DFT results

We ran HSE on AgIO₄ in I-42m and found that its computed direct band gap is 2.30 eV.
In experiments on LiB3O5 (Pna21), the band gap is 7.75 eV (298 K, direct). When LiB₃O₅ in P1 (start: r²SCAN) is calculated with GW (G₀W₀@r2SCAN), the computed band gap is 10.21 eV.
We ran r²SCAN on Be₃B₂O₆ in C2 and found that its magnetic moment is 0.00 Bohr magnetons per atom.
When the Sc-Mn-Rh compound Sc₂Mn₃Rh in R-3m is calculated with r²SCAN, the atomic volume is 16.4 A^3/atom.
We ran r2SCAN+rVV10 on lithium dysprosium sulfide (LiDyS₂) in R-3m and found that its E_form is -2.15 eV/atom.
We ran r²SCAN on Si₄As₂S₁₁ in C2 and found that its atomic volume is 41.1 A^3/atom.
We ran r²SCAN on ErZnF5 in Immm and found that its D_calc is 6.78 g/cm^3 and its energy relative to competing phases is 35 meV/atom.
Experiment gives Al4Mg2Si5O18 (Cccm) a volume of 13.37 Å³/atom (diffraction). When Al₄Mg₂Si₅O₁₈ in Cccm is calculated with r²SCAN, the atomic volume is 13.4 A^3/atom.